rock-salt BaTe (Fm-3m), -0.75% uniaxial strain along [110] by PBE+D3(BJ) → volume 42.2 Å³ per atom; vs measured: unstrained BaTe (Fm-3m): volume = 42.62 Å³/atom (diffraction)